PBEsol predicts that La3SiN in Cmcm, orthorhombic has a density of 6.444 g/cm³, a mean distance to the nearest neighbour of 2.671 Å, a lattice constant a of 3.883 Å, a lattice constant b of 12.24 Å, a lattice constant c of 9.951 Å and a mean distance from the La site to its 2 nearest neighbours of 2.569 Å.

vdW-DF-C09 gives SrIr2Si2 in I4/mmm (+1.5% uniaxial strain along [100]) a volume of 17.6 Å³ per atom.

PET-OMAD-S (machine-learned potential) gives Cd4HgSe2Te3 in R3m, rhombohedral a bulk modulus of 44 GPa.

HSE06 gives RbAlSbH in P63mc, hexagonal a bulk modulus of 28 GPa.

PBEsol gives PbWF6 in I4/m, tetragonal an energy of formation of -2.24 eV per atom.

WC predicts that NaNi2AlSe4 in I-42m, tetragonal has a density of states within about 0.2 eV of the Fermi level of 0.358 states/eV per atom.

LDA predicts that FeCo6Ge in P-6m2 (remark: without LO-TO splitting) has a top optical phonon of 310 cm⁻¹.

MACE-MPA-0 (machine-learned potential) gives La2CdZnAs2O2 in P-4m2, tetragonal a lowest optical phonon at the zone centre (negative if imaginary) of 51.83 cm⁻¹.

r²SCAN gives HfNbMnFe in F-43m (remark: without LO-TO splitting) a top optical phonon of 267 cm⁻¹.

SevenNet-0 (machine-learned potential) predicts that FeCoPt6 in I4/mmm has a lowest optical phonon at the zone centre (negative if imaginary) of 24.13 cm⁻¹.

r2SCAN+SOC predicts that La2Au4Zn2AlGa in C222 (+1.8% shear strain between [100] and [010]) has an energy relative to the unstrained cell of 0.745 meV/atom and a shear stress of 0.631 GPa.

sX-LDA predicts that Cu6TaVTe8 in P-4m2 has a theoretical smallest direct gap of 1.361 eV.

r²SCAN predicts that MnNiS2O8 in P-3m1 has an elastic constant C44 of 25.93 GPa, a largest spin moment on one atom of 4.561 μB, a Poisson's ratio (Hill average) of 0.338, a longitudinal speed of sound in a polycrystal of 6.524 km/s, a transverse speed of sound in a polycrystal of 3.225 km/s and an elastic Debye temperature of 477.6 K.

HSE06 gives VSn2PtS8 in P2/m, monoclinic (-3.6% uniaxial strain along [100]) (remark: doubtful: the cells may be in different spin or electronic states, so their differences needn't come from the stated change) a largest spin moment on one atom of 1.108 μB.

r2SCAN+D4 gives BaP2O4H4 in Ccce (+1% uniaxial strain along [001]) a theoretical smallest direct gap of 5.681 eV.

sX-LDA predicts that Sb4SSe3Te2 in R3m, rhombohedral has a theoretical band gap of 0.54 eV.

PET-OMat-S (machine-learned potential) predicts that TiMoCo3Ga3 in P-4m2, tetragonal has an energy of formation of -0.18 eV per atom.

HSE06 predicts that α-PbO2-type SnO2 in Pbcn, orthorhombic (remark: doubtful: two programs disagree under PBEsol) has a theoretical band gap of 3.20 eV. Measurements on SnO2 (Pbcn) find a band gap of 3.74 eV (film, optical transmission).

PBEsol predicts that NaCl-type GaTe (+0.5% uniaxial strain along [110]) has a density of states within about 0.2 eV of the Fermi level of 0.386 states/eV per atom, a mean Fermi velocity of 11.77 10⁵ m/s, an energy relative to the unstrained cell of 0.055 meV/atom and a uniaxial stress, positive in tension of 0.232 GPa.

rVV10 predicts that NaLiV2S4 in P-3m1, trigonal (on the lattice of NaLiTa2S4) (remark: doubtful: the gap is so narrow that the bands may be inverted) has a hole mass (harmonic mean over directions) of 1.135 m_e.

PBEsol gives Ga8PAs4Sb3 in R3m, rhombohedral an energy of formation of -0.21 eV per atom.

LDA gives In3GaSe3S in Cm, monoclinic (+1% biaxial strain in the (100) plane) a hole mass (harmonic mean over directions) of 0.150 m_e.

HSE06+D3(BJ) gives ScAlSb2 in P63mc, hexagonal a theoretical band gap of 0.30 eV.

HSE06 predicts that MgTa2O6 in C2/m (on the lattice of MgV2O6) has a theoretical smallest direct gap of 6.082 eV and a median energy of the optical transitions of 10.54 eV. As measured, unstrained MgTa2O6 (P42/mnm) has a band gap of 4.28 eV (absorption edge in optical transmission).

MS2 predicts that Ba3SnO5 in P-43m (remark: doubtful) has a hole mass (harmonic mean over directions) of 1.105 m_e.

r2SCAN+rVV10 predicts that V2SSe3 in Pmn21 (-1.5% biaxial strain in the (001) plane) has a spin polarisation near the Fermi level of 65.16 %, a largest spin moment on one atom of 1.271 μB, an energy relative to the unstrained cell of 4.244 meV/atom and a mean in-plane stress, positive in tension of -2.143 GPa.

PET-MAD-S 1.6 (machine-learned potential) predicts that In4GaP4As in R3m, rhombohedral has an elastic constant C44 of 27.92 GPa, a Poisson's ratio (Hill average) of 0.290, a Vickers hardness (empirical estimate) of 4.772 GPa, a longitudinal speed of sound in a polycrystal of 4.714 km/s, a transverse speed of sound in a polycrystal of 2.564 km/s and an elastic Debye temperature of 290.7 K.

EAM (force field) predicts that Fe2CoNi4 in Imm2, orthorhombic has a volume of 11.1 Å³ per atom.

AK13 predicts that C5H3I2N in Fmm2, orthorhombic (at 2 GPa) (remark: doubtful) has a mean electron mass of 1.13 electron masses.

PET-MAD-S 1.6 (machine-learned potential) predicts that Li6MoO6 in R-3, rhombohedral has a bulk modulus of 75 GPa.

PBEsol predicts that TcPt3O6 in Cmmm, orthorhombic has a volume of 11.2 Å³ per atom.

PBEsol+SOC predicts that WIrCoCu in F-43m, cubic has a largest orbital moment on one atom, in size of 0.028 μB.